Task: estimate the PET-OMAD-S (machine-learned potential) result for the (0001) surface of rhombohedral Bi in R-3m (3.9 Å film).
Answer: surface formation energy 0.22 J m-2
In the lab, Bi (phase not stated) shows a mean surface energy of 0.501 J/m² (509 to 518 K).

Task: estimate the PBEsol result for a neutral vacant Au site (VAu) (site 3 of 3) in trigonal Au5CuSn6 in P-3m1 (36-atom cell) (remark: doubtful).
Answer: mean density of states in a window of roughly ±0.4 eV centred on EF 0.346 states/eV per atom

Q: What does SevenNet-l3i5+D3(BJ) (machine-learned potential) give for triclinic InGa3Al4N8 in P1?
A: The E_form is -0.97 eV/atom.

Q: What does PBE+D3(BJ) give for the (11-20) face of trigonal K2Ge2CS in P3m1 (7.0 Å film) (remark: doubtful: it includes the strain energy of another functional's geometry)?
A: The surface formation energy is 0.02 J m-2.

Task: estimate the PBEsol result for tetragonal SrCdF4 in P4/mmm.
Answer: me* 0.49 mₑ

Task: estimate the PBEsol result for cubic diamond (C).
Answer: V/N 5.6 Å^3/atom
Measurements on it find a volume of 5.67 Å³/atom (323 K, diffraction).

Task: estimate the r²SCAN+rVV10 result for a sheet of rhombohedral BiSbS3 in R3m (2 layers) (remark: doubtful).
Answer: EA 5.13 eV

Task: estimate the LDA result for the (10-10) face of rhombohedral ordered Sc0.5Ga0.5N in R-3m (3.6 Å film) (remark: doubtful: it includes the strain energy of another functional's geometry).
Answer: surface formation energy 1.98 J m-2

Q: What does PBE give for monoclinic LiAg3Cl4 in C2/m?
A: The incompressibility is 38 GPa.

Task: estimate the rSCAN result for Sb substituting for Te in Cd2SeTe in R3m (1 in 7) (remark: doubtful: it includes the strain energy of another functional's geometry).
Answer: ΔE_sub 1.75 eV

Task: estimate the PBEsol result for a neutral Ga-on-Al antisite (GaAl) in trigonal GaAlNAs in P3m1 (36-atom cell, from the pure elements).
Answer: defect formation energy 0.61 eV

Task: estimate the RPBE result for a neutral Sb-on-Al antisite (SbAl) (site 2 of 6) in triclinic ordered AlAs0.5Sb0.5 in P1 (24-atom cell, from the pure elements) (remark: doubtful: it includes the strain energy of another functional's geometry).
Answer: defect formation energy 2.15 eV